DFT results

When Ta3Ti3Ge2 (space group R-3) (2 + 2 superlattice) is calculated with PET-MAD-S 1.6 (machine-learned potential), the Hill-averaged shear modulus G_H is 54.54 GPa, the VRH Young's modulus is 144.1 GPa, the Voigt-Reuss-Hill Poisson ratio ν_VRH is 0.321, the longitudinal sound velocity v_l (polycrystalline) is 4.435 km/s, the transverse acoustic velocity v_T in polycrystalline form is 2.277 km/s and the Debye temperature derived from elastic moduli is 298.8 K. When tungsten tetraboride (space group Immm) is calculated with hybrid DFT (HSE06) (remark: doubtful: it includes the strain energy of another functional's geometry), the enthalpy of formation is -0.12 eV atom⁻¹. We ran PET-MAD-S 1.6 (machine-learned potential) on BaSrS₆ (space group Pc) (superlattice, 2/2 stacking) and found that its Hill-averaged shear modulus G_H is 9.28 GPa, its VRH Young's modulus is 25.32 GPa, its Voigt-Reuss-Hill Poisson ratio ν_VRH is 0.364, its longitudinal sound velocity v_l (polycrystalline) is 3.673 km/s, its transverse acoustic velocity v_T in polycrystalline form is 1.699 km/s and its Debye temperature derived from elastic moduli is 190.1 K. We ran DFT (PBEsol) on Nb₂SnSiAs₂ (space group P2₁/m) (superlattice, 2/2 stacking) and found that its volume per atom is 17.6 Å³ per atom. When Fe₄Al₃Si (space group P4/mmm) is calculated with MGGAC, the magnetization M is 0.22 μ_B/atom. We ran optPBE-vdW on AlB2-type CaSi2 (space group P6/mmm) and found that its enthalpy of formation is -0.30 eV atom⁻¹. As measured, CaSi2 (R-3m) has a formation enthalpy of -151 kJ/mol, or -0.5217 eV/atom. When Zr₄CoPt (space group I422) is calculated with LAK, the electronic DOS in a window of about ±0.4 eV centered on the Fermi energy is 1.176 states/eV per atom. We ran DFT (LDA) on MnMoIr₆ (space group P-6m2) (superlattice, 1/1 stacking) and found that its electronic DOS in a window of about ±0.4 eV centered on the Fermi energy is 0.828 states/eV per atom, its spin polarisation in the vicinity of the Fermi level is 35.72 % and its highest spin moment of any atom is 2.531 μ_B. We ran LAK on ScGaInAlN4 (space group Pm) (1 + 1 superlattice) and found that its median optical excitation energy is 6.969 eV. When InSeS (space group C2/m) is calculated with PET-MAD-S 1.6 (machine-learned potential), the volume per atom is 23.8 Å³ per atom. When BaIrS₂ (space group Cmcm) is calculated with DFT (LDA) (remark: doubtful: it includes the strain energy of another functional's geometry), the enthalpy of formation is -1.18 eV atom⁻¹. When Y₂Co₃RuSi₂Ge₂ (space group Pmm2) (superlattice, 1/1 stacking) is calculated with DFT (r2SCAN) (remark: doubtful), the enthalpy of formation is -0.71 eV atom⁻¹. We ran PBEsol+DMFT on Cs2NiRhS4 (space group P2/m) (1 + 1 superlattice) and found that its long-time d-shell moment in the paramagnet (maximum over sites) is 0.680 μ_B, its max. instantaneous d moment is 1.210 μ_B and its quasiparticle mass renormalisation is 2.203. We ran DFT (r2SCAN) on Ir₂CoNi (space group I-4m2) and found that its electronic DOS in a window of about ±0.4 eV centered on the Fermi energy is 1.252 states/eV per atom. When PdB (space group Pnma) is calculated with PET-OMat-S (machine-learned potential) (remark: doubtful: it relaxed to a cell whose proportions differ from the given one's by over 8%), the volume per atom is 10.8 Å³ per atom. When Ba2La2Cu2Se3S3 (space group Pm) (1 + 1 superlattice) is calculated with DFT (r2SCAN), the volume per atom is 27.9 Å³ per atom. We ran DFT (PBEsol) on CoAg₂NiAl₄ (space group Pmmm) and found that its electronic DOS in a window of about ±0.4 eV centered on the Fermi energy is 0.375 states/eV per atom, its spin polarisation in the vicinity of the Fermi level is -7.23 %, its highest spin moment of any atom is 0.317 μ_B, its Hill-averaged shear modulus G_H is 55.32 GPa, its VRH Young's modulus is 146.2 GPa and its Voigt-Reuss-Hill Poisson ratio ν_VRH is 0.321. We ran DFT (PBEsol) on VFe₂Si (space group F-43m) (remark: doubtful) and found that its magnetization M is 0.67 μ_B/atom. When V₄PdIn (space group Cmmm) is calculated with DFT (r2SCAN), the volume per atom is 14.8 Å³ per atom. When TaNbPt₂Se₆Te₂ (space group P3m1) (superlattice, 2/2 stacking) is calculated with HSE06+D3(BJ), the electronic DOS in a window of about ±0.4 eV centered on the Fermi energy is 0.283 states/eV per atom. We ran DFT (PBEsol) on BaSr₂TeSe₂ (space group Cc) and found that its enthalpy of formation is -1.94 eV atom⁻¹. We ran DFT (r2SCAN) on Ta₅Ru (space group Cmmm) and found that its crystallographic density D_x is 16.28 g/cm³, its mean nearest-neighbour (NN) spacing is 2.780 Å, its a is 4.579 Å, its lattice parameter b is 9.832 Å, its cell length c is 4.558 Å and its Ta–neighbour distance averaged over the 8 closest atoms is 2.817 Å. We ran DFT (r2SCAN) on Ta₅VPdAu (space group Pmm2) (superlattice, 3/3 stacking) and found that its calculated bandgap is 0.00 eV. When Ti2As (space group I4/mmm) is calculated with DFT (r2SCAN), the a is 3.672 Å, the cell length c is 14.19 Å, the crystallographic density D_x is 5.927 g/cm³, the mean nearest-neighbour (NN) spacing is 2.605 Å and the Ti–neighbour distance averaged over the 5 closest atoms is 2.632 Å. When FeCo2Ga (space group Fm-3m) is calculated with DFT (r2SCAN), the volume per atom is 11.4 Å³ per atom. Experiment gives it a volume of 11.80 Å³/atom (diffraction). We ran SG4 on SnPbMg₂Se₂Te₂ (space group P3m1) (superlattice, 1/1 stacking) and found that its volume per atom is 30.6 Å³ per atom. We ran r2SCAN+D3(BJ)-ATM on Sr₄Hg₃Ga (space group Pmm2) and found that its enthalpy of formation is -0.52 eV atom⁻¹. We ran BEEF-vdW on HfTiO (space group P2/c) (superlattice, 2/2 stacking) and found that its volume per atom is 14.1 Å³ per atom. When Yb₂PdPtSb₂ (space group P-4m2) (superlattice, 1/1 stacking) is calculated with SevenNet-l3i5 (machine-learned potential), the volume per atom is 24.2 Å³ per atom. We ran DFT (PBEsol) on ScCo₂Al₂ (space group I4/mmm) and found that its electronic DOS in a window of about ±0.4 eV centered on the Fermi energy is 0.693 states/eV per atom. When AgGaSeS (space group Pmm2) (superlattice, 1/1 stacking) is calculated with optPBE-vdW, the Debye temperature derived from elastic moduli is 214.6 K. When NiPtO4 (space group P-3m1) (4 + 4 superlattice) is calculated with r2SCAN+rVV10, the crystallographic density D_x is 8.280 g/cm³, the mean nearest-neighbour (NN) spacing is 1.958 Å, the a is 2.963 Å, the cell length c is 33.53 Å, the Ni–neighbour distance averaged over the 6 closest atoms is 1.916 Å and the Pt–neighbour distance averaged over the 6 closest atoms is 2.001 Å.